When a sheet of Hf₂ZrS₆ (C2/m, No. 12) (2-layer slab) is calculated with DFT (LDA), the calculated smallest direct gap is 1.039 eV. When the (001) surface of rock-salt MgS (Fm-3m) (10.4 Å film) is calculated with DFT (r2SCAN), the electron affinity is 2.24 eV. We ran DFT (PBEsol) on a sheet of ordered As₂Se₁.₅S₁.₅ (remark: doubtful: it includes the strain energy of another functional's geometry) and found that its energy of mixing from As2S3 and As2Se3 as such sheets is 2.420 meV/atom. When Cd₆Mg₅HgS₆Te₆ (P31m, No. 157) is calculated with r2SCAN+D4, the calculated band gap is 0.88 eV. When Sb substituting for Si in willemite-II Si3N4 (I-43d) (16.7% Sb) is calculated with DFT (PBE), the calculated widest gap near the Fermi level is 1.670 eV and the calculated gap between filled and empty levels is 0.000 eV. When undoped Si3N4 (amorphous) is measured, the band gap is 5.0 eV (approximate value). When CoNiCu (112̄0) (P3m1, No. 156) (6.2 Å thin film) is calculated with PET-OMat-S (machine-learned potential), the surface energy is 2.19 J/m². We ran SevenNet-l3i5+D3(BJ) (machine-learned potential) on In_Sn in ordered Sn₀.₅Ge₀.₅O₂ (P4̄2₁m, No. 113) (1/4 substitution) and found that its substitution energy is 2.02 eV. We ran PBE+D3(BJ) on neutral Tiᵢ in ZrTiBr₃Cl₃ (P31m, No. 157) (supercell of 24 atoms) and found that its largest shift of a host atom is 0.244 Å. When a neutral Se interstitial in BaCu2Se2 (I4/mmm) (25-atom cell, from the pure elements) is calculated with DFT (PBEsol), the defect formation energy is 1.72 eV. We ran DFT (LDA) on ordered Sn₀.₅Ge₀.₅Sb (110) (I4̄2d, No. 122) (8.6 Å thin film) and found that its density of states within about 0.2 eV of the Fermi level is 0.432 states/eV per atom. We ran HSE06@PBE on the (100) surface of ZnSO4 (I-4) (5.0 Å film) and found that its calculated smallest direct gap is 6.185 eV. We ran BLYP on InGa₂P₂As (100) (Imm2, No. 44) (6.1 Å thin film) (remark: doubtful: it includes the strain energy of another functional's geometry) and found that its surface energy is 0.51 J/m². We ran DFT (PBEsol) on ordered Ga₀.₅Al₀.₅ (100) (Cmmm, No. 65) (10.1 Å thin film) and found that its density of states within about 0.2 eV of the Fermi level is 0.408 states/eV per atom. We ran optB86b-vdW on neutral Hf_Zr in HfTiZr₂O₈ (I4̄2m, No. 121) (48-atom host supercell, chemical potentials taken from the elemental phases) (remark: doubtful: it includes the strain energy of another functional's geometry) and found that its defect formation energy is -0.27 eV. We ran DFT (r2SCAN) on HfTi₂VO₈ (P1̄, No. 2) (remark: doubtful: it includes the strain energy of another functional's geometry) and found that its energy of formation is -3.26 eV per atom. When a (10-10) film of ZnTe (approx. thickness 11 Å, Se instead of the outermost Te) is calculated with DFT (LDA), the electron affinity is 4.48 eV. We ran DFT (PBEsol) on Ti₃TaNi₂Al₆ (100) (P2/m, No. 10) (13.5 Å thin film) and found that its density of states within about 0.2 eV of the Fermi level is 0.781 states/eV per atom. We ran DFT (LDA) on C_N in Ti₂NCl (P6̄m2, No. 187) (1/9 substitution) (remark: doubtful: it includes the strain energy of another functional's geometry) and found that its substitution energy is 2.86 eV. When neutral S_Se in ordered CdSe₀.₇₅S₀.₂₅ (P4̄3m, No. 215) (32-atom host supercell, chemical potentials taken from the elemental phases) is calculated with DFT (PBEsol), the defect formation energy is -0.13 eV. When a sheet of Hf₂S₂SeTe (Pm, No. 6) (1 layer thick) is calculated with DFT (LDA), the electron affinity is 5.15 eV. When MoP₂ (010) (Cmc2₁, No. 36) (11.2 Å thin film) is calculated with revPBE, the density of states within about 0.2 eV of the Fermi level is 0.253 states/eV per atom. We ran DFT (PBEsol) on neutral Liᵢ in GeTiO₄ (Cmmm, No. 65) (supercell of 24 atoms) and found that its largest shift of a host atom is 0.166 Å. We ran PBE0@PBE on tetragonal BiOBr and found that its calculated widest gap near the Fermi level is 3.765 eV and its calculated gap between filled and empty levels is 3.765 eV. Measurements on it find a band gap of 2.92 eV (experimental value quoted from Springer Materials). We ran DFT (PBEsol) on AgMg3 (P63/mmc) and found that its energy of formation is -0.13 eV per atom. When B1 NaH (110) (10.2 Å thin film) is calculated with hybrid DFT (HSE06), the electron affinity is 1.03 eV. We ran vdW-DF-C09 on a sheet of HfTe₂ (P6₃mc, No. 186) (3-layer slab) and found that its work function is 4.85 eV. When a sheet of BiSbS3 (C2/m) (2 layers) is calculated with DFT (LDA), the ionization potential is 5.95 eV. We ran DFT (PBEsol) on neutral V_Mg in MgAl₂O₄ (Imma, No. 74) (supercell of 28 atoms) and found that its largest spin moment on one atom is 0.292 μB. When ordered Hf₀.₂₅Zr₀.₇₅N (P1̄, No. 2) is calculated with DFT (PBEsol), the lattice constant a is 3.203 Å, the lattice constant b is 7.186 Å and the lattice constant c is 8.498 Å. When neutral V_B in calcite-type GaBO₃ (40-atom host supercell, chemical potentials taken from the elemental phases) is calculated with LAK (remark: doubtful: it includes the strain energy of another functional's geometry), the defect formation energy is 10.83 eV. When vanadium incorporated on the Ta sublattice in Ta₂NbGe₆ (C222, No. 21) (1/8 substitution) is calculated with DFT (PBEsol), the density of states within about 0.4 eV of the Fermi level is 0.361 states/eV per atom. When Ni₂AuBi (110) (Fm3̄m, No. 225) (6.7 Å thin film) is calculated with DFT (PBE), the work function is 4.37 eV.